ScGaAl2N4 (space group No. 6), sheared by +3.6% between the [001] and [010] axes by PW91 (remark: doubtful) -> direction-averaged hole mass mh (harmonic mean) 1.984 mₑ
VMo3Ge4Si4 (space group No. 44), +2.4% biaxial strain parallel to (001) by DFT-PBEsol -> electronic DOS in a window of about ±0.4 eV centered on the Fermi energy 0.311 states/eV per atom
Ga3InAlN5 (space group No. 8) by PET-OMAD-S+D3(BJ) (machine-learned potential) -> volume 10.2 Å³/atom
In4Sb3P (space group P-43m) by DFT-r2SCAN -> volume 32.6 Å³/atom
Ca2Ni12As4P3 (space group No. 174) by DFT-PBE -> largest on-site spin moment 0.000 μB
In2GaP3 (space group No. 119) by DFT-PBEsol -> volume 23.5 Å³/atom
K2AgVS4 (space group No. 70) by DFT-PBE -> volume 27.3 Å³/atom [observed: volume 26.18 Å³/atom (diffraction)]
TaW3S6Te2 (space group No. 187), +3% biaxial strain parallel to (0001) by PBE+D3(BJ) -> volume 20.2 Å³/atom
BaMgC2O6 (space group R-3m), started as R-3m by HSE06@PBE -> calculated electronic band gap 6.17 eV
Sr2HfTiO6 (space group P4/m) by SevenNet-0 (machine-learned potential) -> Hill shear modulus 96.69 GPa, polycrystalline Young's modulus (Hill) 241.9 GPa, elastic tensor component C11 264.9 GPa, elastic tensor component C12 89.29 GPa, elastic tensor component C13 106.2 GPa, elastic tensor component C33 336.8 GPa
Pb2MgBr6 (space group P-3m1), on the lattice of Ba2MgBr6 by HSE06@PBE -> calculated electronic band gap 3.79 eV
Fe4O3S3 (space group R32) by DFT-PBEsol (remark: not the ground state; doubtful: it includes the strain energy of another functional's geometry) -> ΔEf -0.70 eV atom⁻¹
WMo3Ir2Pt2 (space group No. 25), ε = +3.6% along [010], all other strain components zero by DFT-PBEsol -> electronic DOS in a window of about ±0.2 eV centered on the Fermi energy 0.583 states/eV per atom, E_strain 31.36 meV per atom, σ (uniaxial, tension positive) 17.82 GPa
Na5LiSe6 (space group P-62m), +1.6% uniaxial strain along [001] by DFT (LDA) -> electronic DOS in a window of about ±0.4 eV centered on the Fermi energy 0.313 states/eV per atom
BiSbSe3, sheet, +1.2% biaxial strain in its plane by DFT-PBEsol -> electron affinity 5.36 eV
GaS (space group P63mc), on the lattice of GaSe by PBE+D3(BJ) -> average distance from each atom to its closest neighbor 2.409 Å, average nearest-neighbor distance at the 3-coordinate S site 2.409 Å
Zr2Ta (space group No. 156) by EAM (force field) -> volume 21.2 Å³/atom
PbTiO3 (space group No. 221), using the PbZrO3 cell parameters by DFT-PBEsol -> average distance from each atom to its closest neighbor 2.242 Å, average nearest-neighbor distance at the 6-coordinate Ti site 2.070 Å
WTeO6 (space group No. 225) by DFT-r2SCAN (remark: doubtful: it includes the strain energy of another functional's geometry) -> ΔEf -1.61 eV atom⁻¹
CaCdI4 (space group No. 12) by PBE+D3(BJ) (remark: without LO-TO splitting) -> highest-frequency Γ mode without LO–TO splitting 201 cm^-1
ordered Pd2Ge0.75Si0.25 (space group No. 187) by DFT-r2SCAN -> electronic DOS in a window of about ±0.4 eV centered on the Fermi energy 0.425 states/eV per atom
TiSSe, freestanding sheet by DFT (LDA) -> average distance from each atom to its closest neighbor 2.421 Å, thickness excluding van der Waals radii 2.966 Å, unit-cell edge length a 3.371 Å, average nearest-neighbor distance at the 6-coordinate Ti site 2.449 Å
MgZn3O4 (space group Pmm2), -1.6% uniaxial strain along [100] by DFT-r2SCAN -> electron band mass 0.25 mₑ
AlW (space group No. 156) by TPSS -> electronic DOS in a window of about ±0.2 eV centered on the Fermi energy 0.654 states/eV per atom
PdMg2 (space group No. 225) by DFT-PBE -> volume 21.1 Å³/atom
ordered FeS0.5Te0.5, freestanding sheet, uniaxial strain εyy = +2.4%, y in-plane and ⊥ shortest lattice vector by DFT-PBEsol (remark: doubtful) -> unit-cell edge length a 3.642 Å, b lattice parameter 7.312 Å, average distance from each atom to its closest neighbor 2.202 Å, thickness excluding van der Waals radii 3.229 Å, distance from sulfur to the closest atom in its first coordination shell 2.117 Å, d_max from S to its first coordination shell 2.153 Å
Cs6CuZnCl10 (space group No. 121) by PET-OMat-S (machine-learned potential) -> volume 36.5 Å³/atom
CoPdGe2 (space group No. 4) by DFT-PBE (remark: doubtful: it includes the strain energy of another functional's geometry) -> ΔEf -0.15 eV atom⁻¹
HgS (space group No. 152) by DFT-PBEsol (remark: doubtful) -> electronic DOS in a window of about ±0.4 eV centered on the Fermi energy 0.266 states/eV per atom
LiMnS2 (space group No. 166), -1.5% biaxial strain parallel to (10-10) by DFT-PBE (remark: not the ground state) -> cell parameter along the c axis 17.82 Å, D_calc 3.280 g cm⁻³, average distance from each atom to its closest neighbor 2.471 Å, distance from manganese to the closest atom in its first coordination shell 2.432 Å, d_max from Mn to its first coordination shell 2.484 Å, ε⊥ (normal to the (10-10) plane) 1.103 %
Ti10Ge5Si (space group Amm2) by DFT-PBEsol -> d_max from Ti to its first coordination shell 3.273 Å
WMoSe3Te (space group P3m1) by DFT (LDA) -> volume 20.8 Å³/atom